DFT results

crystal  space group  theory  result  expt.
rutile SnO2  P42/mnm  r²SCAN  polycrystalline shear modulus in the Voigt-Reuss-Hill approximation 100.8 GPa; Young's modulus (Voigt–Reuss–Hill average) 260.5 GPa; elastic modulus C11 260.4 GPa; elastic modulus C12 174.8 GPa; elastic modulus C13 151.0 GPa  shear modulus = 101.7 GPa, Young's modulus = 263 GPa (298 K), C11 = 261.7 GPa (single crystal), C12 = 177.2 GPa (single crystal), C13 = 155.5 GPa (single crystal)
Ni3CuAl4  P4/mmm  PET-OMat-S (machine-learned potential)  polycrystalline shear modulus in the Voigt-Reuss-Hill approximation 67.49 GPa; Young's modulus (Voigt–Reuss–Hill average) 175.7 GPa; elastic modulus C11 270.4 GPa; elastic modulus C12 46.40 GPa; elastic modulus C13 127.3 GPa; elastic modulus C33 187.5 GPa  -
Al5B2As7  R3m  PET-OMAD-S (machine-learned potential)  polycrystalline shear modulus in the Voigt-Reuss-Hill approximation 41.35 GPa; Young's modulus (Voigt–Reuss–Hill average) 105.3 GPa; elastic modulus C11 131.3 GPa; elastic modulus C12 48.40 GPa; elastic modulus C13 42.46 GPa; elastic modulus C33 170.3 GPa  -
2H-AlN  -  GGA-PBEsol  polycrystalline shear modulus in the Voigt-Reuss-Hill approximation 119.8 GPa; Young's modulus (Voigt–Reuss–Hill average) 300.2 GPa; elastic modulus C11 381.4 GPa; elastic modulus C12 137.7 GPa; elastic modulus C13 107.4 GPa  shear modulus = 126 GPa (ceramic, hot-pressed), Young's modulus = 345 GPa (hexagonal), C11 = 411 GPa (wurtzite, single crystal, Brillouin scattering), C12 = 140 GPa, C13 = 99 GPa (wurtzite, 298 K)
AgInSe2  P3m1  PET-OMat-S (machine-learned potential)  polycrystalline shear modulus in the Voigt-Reuss-Hill approximation 11.73 GPa; Young's modulus (Voigt–Reuss–Hill average) 32.15 GPa; elastic modulus C11 60.72 GPa; elastic modulus C12 41.45 GPa; elastic modulus C13 26.40 GPa; elastic modulus C33 64.36 GPa  -
MgGeN2  P3m1  GGA-PBE  polycrystalline shear modulus in the Voigt-Reuss-Hill approximation 69.71 GPa; Young's modulus (Voigt–Reuss–Hill average) 176.8 GPa; elastic modulus C11 234.7 GPa; elastic modulus C12 88.47 GPa; elastic modulus C13 58.95 GPa; elastic modulus C33 262.8 GPa  -
Ba2SrTi3O9  Cmmm  rigid-ion Morse (force field)  polycrystalline shear modulus in the Voigt-Reuss-Hill approximation 89.33 GPa; Young's modulus (Voigt–Reuss–Hill average) 226.9 GPa  -
h-BN  P63/mmc  GFN1-xTB (tight binding)  polycrystalline shear modulus in the Voigt-Reuss-Hill approximation 79.67 GPa; Young's modulus (Voigt–Reuss–Hill average) 197.6 GPa; elastic modulus C11 843.5 GPa; elastic modulus C12 240.0 GPa; elastic modulus C13 1.30 GPa  Young's modulus = 84.83 GPa (α, ceramic, 298 K, hot-pressed, parallel to pressing direction), C11 = 788 GPa (hexagonal layered, Brillouin scattering), C12 = 169 GPa (single crystal, 300 K); BN (zincblende, F-43m): shear modulus = 399 GPa (single crystal, Brillouin scattering)